DFT results

Q: What does LDA (VWN) give for the Pd-Pt-Ni compound Pd₂PtNi₃ in No. 166?
A: The net magnetic moment μ is 0.51 μB per atom.

Q: What does DFT (r2SCAN) give for nickel (Ni) in No. 223?
A: The reflectivity R(λ = 589 nm) is 58.89 %, the n(589 nm) is 2.723, the k at 589 nm is 3.554, the n(193 nm) is 1.044 and the k at 193 nm is 2.119.
Experimentally, Ni (Fm-3m) has a refractive index of 1.85 (at 540 nm).

Q: What does r2SCAN+D3(BJ) give for C2Cl4N3P in Cmcm?
A: The computed band gap E_g is 3.97 eV.

Task: estimate the DFT (r2SCAN) result for paramontroseite vanadium dioxide (uniaxially strained by +2% along [001]).
Answer: electronic DOS in a window of about ±0.4 eV centered on the Fermi energy 0.420 states/eV per atom, spin polarization P close to the Fermi level 99.94 %, largest local magnetic moment (spin contribution) 0.850 Bohr magnetons, E_strain 1.175 meV per atom and uniaxial stress (tension positive) 1.792 GPa

Task: estimate the DFT (r2SCAN) result for Sr3CuRuO6 in C2/c.
Answer: net magnetic moment μ 0.23 μB per atom

Q: What does BEEF-vdW give for PtCu6In in P-6m2?
A: The V/N is 14.0 A^3/atom.

Task: estimate the hybrid DFT (HSE06) result for Ga2B2P3Sb in R3m (+4.5% biaxial strain in the (0001) plane).
Answer: unit-cell parameter a 3.822 Å, lattice constant c 35.72 Å, mass density 4.144 g/cm³, average nearest-neighbor distance 2.148 Å, minimum first-shell distance around Ga 2.352 Å and largest Ga–ligand distance in the first coordination shell 2.357 Å

Task: estimate the DFT (PBEsol) result for TaPt6Sn in P4/mmm.
Answer: compression modulus 246 GPa

Q: What does DFT (PBEsol) give for orthorhombic perovskite bismuth indate in No. 33 (uniaxially strained by -0.8% along [010])?
A: The V/N is 13.9 A^3/atom.
Measurements on unstrained BiInO3 (Pna21) find a volume of 13.99 Å³/atom (diffraction).

Task: estimate the hybrid DFT (HSE06) result for CuGe₂O₅ in No. 2.
Answer: largest local magnetic moment (spin contribution) 0.759 Bohr magnetons

Task: estimate the DFT (PBEsol) result for Ir₄Sb₄TeS₃ in No. 146.
Answer: hole effective mass m_h* harmonically averaged over directions 0.414 m_e, arithmetic mean of the Voigt and Reuss shear moduli 88.60 GPa, modulus of elasticity (Hill average) 222.7 GPa, stiffness matrix element C11 274.6 GPa and stiffness matrix element C12 101.7 GPa

Task: estimate the hybrid DFT (HSE06) result for Na3ClI2 in Imm2.
Answer: V/N 39.4 A^3/atom